Computed values

r2SCAN+rVV10 predicts that NbNi2Si2 in I4/mmm has a V/N of 12.7 Å3/atom. r²SCAN gives LaNi5Si2P in Cmcm a V/N of 13.7 Å3/atom. r²SCAN gives Co3PtH in Pm-3m a V/N of 9.9 Å3/atom. r²SCAN gives TiSiP2N6 in C2/c a V/N of 9.0 Å3/atom. r²SCAN predicts that K4IrO5 in I4 has a V/N of 17.4 Å3/atom. r2SCAN+rVV10 predicts that Pd2HgTe3 in P-3m1 has a V/N of 24.5 Å3/atom. r2SCAN+U gives KBaCoF6 in R-3m a V/N of 13.9 Å3/atom. r²SCAN gives CrTi4Si3 in I4/mcm a V/N of 14.5 Å3/atom. r²SCAN gives AlPt2Sc2 in C2/m a V/N of 18.2 Å3/atom. r²SCAN gives Co6BP2 in P-62m a V/N of 9.9 Å3/atom. HSEsol predicts that AgNaSiS3 in Cc has a V/N of 22.2 Å3/atom. PBE gives Al4IrSrSi2 in P4/mmm a V/N of 18.8 Å3/atom. r2SCANh gives CuAgSiS3 in Cc a V/N of 19.3 Å3/atom. r²SCAN predicts that Rh3Gd in R-3m has a V/N of 17.3 Å3/atom. r²SCAN gives Pr2Si in R-3m a V/N of 33.7 Å3/atom. r2SCAN+D4 predicts that BiHg3Se4Br in P63mc has a V/N of 28.7 Å3/atom. HSE06 gives BaLiTeF in P4/nmm a V/N of 24.7 Å3/atom. r²SCAN gives Zr2PdAgF11 in C2/m a V/N of 15.5 Å3/atom. When it is measured, the volume is 15.31 Å³/atom (diffraction). PBEsol predicts that monoclinic holmium(III) oxide has a V/N of 13.2 Å3/atom. In the lab, Ho2O3 (Ia-3) shows a volume of 14.80 Å³/atom (diffraction). r2SCAN+U predicts that SnFeLiO4 in Cmc2_1 has a V/N of 11.0 Å3/atom. HSE06+D3 predicts that CrTlS2 in R3m has a V/N of 20.1 Å3/atom. Experimentally, it has a volume of 19.80 Å³/atom (diffraction). PBE predicts that Sn3AlZr5 in P6_3/mcm has a V/N of 21.7 Å3/atom. Measurements on Sn3AlZr5 (P63/mcm) find a volume of 21.16 Å³/atom (diffraction). r2SCAN+rVV10 predicts that KNaAl2S4 in P21 has a V/N of 22.9 Å3/atom. r²SCAN gives Ni8Cs9O17 in P-1 a V/N of 22.4 Å3/atom. r²SCAN predicts that BaAcCu2O5 in P4/mmm has a V/N of 13.9 Å3/atom. r²SCAN predicts that clinopyroxene ZnSiO3 in C2/c has a V/N of 11.1 Å3/atom. Experiment gives it a volume of 11.05 Å³/atom (diffraction). r²SCAN gives ZnNi3B in Pm-3m a V/N of 10.7 Å3/atom. r2SCAN+rVV10 gives MnCs3Br5 in I4/mcm a V/N of 38.4 Å3/atom. In experiments on it, the volume is 39.83 Å³/atom (diffraction). r²SCAN predicts that CuBaN in P4_2/mmc has a V/N of 19.6 Å3/atom. When CuBaN (C2/c) is measured, the volume is 20.67 Å³/atom (diffraction). r2SCAN+rVV10 predicts that copper silver selenide in C2/m has a V/N of 17.2 Å3/atom. In the lab, AgCuSe (Pmmn) shows a volume of 17.57 Å³/atom (diffraction). PBE predicts that K3SiF7 in R-3 has a V/N of 16.7 Å3/atom. r²SCAN gives nickel beryllide in Fd-3m a V/N of 9.2 Å3/atom.